Al3InN5Sc in R3m, +2.4% uniaxial strain along [0001], other dimensions held
functional: HSE12
calculated smallest direct gap: 2.927 eV
strain energy Es: 8.317 meV atom⁻¹
axial stress under uniaxial loading (tensile positive): 9.059 GPa

HBr phase III in Cmc21, at 1 GPa
functional: DD-r2SCANH
calculated smallest direct gap: 7.735 eV

cubic O3Y2
functional: GLLB-SC
calculated smallest direct gap: 7.722 eV
experimental value: band gap 5.6 eV (approximate value)

PtS3TeZr in P3m1
functional: HSEsol+SOC
calculated smallest direct gap: 1.042 eV

ordered In0.2Ga0.8P in R3m, on the lattice of InGa4As5
functional: hybrid DFT (HSE06)
calculated smallest direct gap: 1.286 eV

ordered CaS0.75Se0.25 in P4/mmm
functional: LDA (VWN)
calculated smallest direct gap: 2.041 eV

CdHgMg2S2Se2 in Pmm2, -1.5% biaxial strain in the (010) plane
functional: DFT-PBEsol
calculated smallest direct gap: 1.023 eV

CaGeO5Zr in C2/c
functional: DFT (r2SCAN)
calculated smallest direct gap: 4.535 eV

Mg2O6ScTa in R3, -0.75% biaxial strain in the (0001) plane
functional: DFT-PBEsol
calculated smallest direct gap: 4.546 eV

CsMg2RbSb2 in P4mm
functional: DFT (LDA)
calculated smallest direct gap: 0.998 eV

ordered Ga0.75Al0.25Sb in P-43m, at 8 GPa
functional: r2SCANh
calculated smallest direct gap: 1.363 eV

K2O2Zn in Ibam
functional: GW (G₀W₀@r2SCAN)
calculated smallest direct gap: 4.116 eV

C2SiTi in P-4m2, at 3 GPa
functional: r2SCANh
calculated smallest direct gap: 1.499 eV

LiNbO6Sc2 in R3, +4.5% biaxial strain in the (0001) plane
functional: hybrid DFT (HSE06)
calculated smallest direct gap: 5.245 eV
strain energy Es: 45.20 meV atom⁻¹
average in-plane stress (tensile positive): 13.18 GPa

GeS5Sr4 in I4, at 4 GPa
functional: HSE12s
calculated smallest direct gap: 3.268 eV

Br2FLa in P6_3/mmc, +1.5% uniaxial strain along [11-20]
functional: HSE06+D3
remark: doubtful: the cell may not be fully relaxed
calculated smallest direct gap: 5.117 eV

Br3Si in R-3, at 2 GPa
functional: HSE06+D3
calculated smallest direct gap: 5.346 eV

Sc4Se3STe2 in C2, -2% biaxial strain in the (010) plane
functional: optB88-vdW
calculated smallest direct gap: 1.102 eV

SrInGaSnO6 in R3
functional: evGW0@r2SCAN
calculated smallest direct gap: 3.839 eV

BaN6 in Fddd
functional: PBEsol+D3(BJ)
calculated smallest direct gap: 3.812 eV

HfMo2S8W in C2
functional: r2SCAN+rVV10
remark: doubtful: the gap is so narrow that the bands may be crossed or inverted
calculated smallest direct gap: 0.172 eV

AcBr2I in Cmcm
functional: hybrid DFT (HSE06)
calculated smallest direct gap: 4.029 eV

F4Pd in Fdd2
functional: DFT (LDA)
calculated smallest direct gap: 0.858 eV

MgSSe3Zn3 in P3m1
functional: PBEsol+D3(BJ)
calculated smallest direct gap: 1.509 eV

Hg3S4Se2Zn3 in Cm
functional: hybrid DFT (HSE06)
calculated smallest direct gap: 1.333 eV

ordered Cd0.2Zn0.8S in R3m
functional: revPBE0+SOC
calculated smallest direct gap: 3.508 eV
experimental value: Cd0.2Zn0.8S (alloy, F-43m): band gap 3.25 eV (film, 190 nm, optical absorption)

GeIKO6 in P312, +2.4% uniaxial strain along [1-100]
functional: hybrid DFT (HSE06)
calculated smallest direct gap: 4.711 eV
strain energy Es: 4.235 meV atom⁻¹
axial stress under uniaxial loading (tensile positive): 3.863 GPa

Be2Cd3Se5 in R3m
functional: hybrid DFT (HSE06)
calculated smallest direct gap: 1.855 eV

CrSe4Te2W2 in P3m1
functional: GW (G₀W₀@HSE06)
remark: not the ground state; doubtful: the differences between the cells may be largely numerical noise or rounding
calculated smallest direct gap: 0.827 eV

Mg3Zn2S3Se2 in R3m
functional: M05-2X
calculated smallest direct gap: 5.547 eV

AsCaFMgO4 in C2/c, at 8 GPa
functional: DFT-PBEsol
calculated smallest direct gap: 4.556 eV

AlBN2 in Pmc2_1, at 6 GPa
functional: TASK
calculated smallest direct gap: 6.099 eV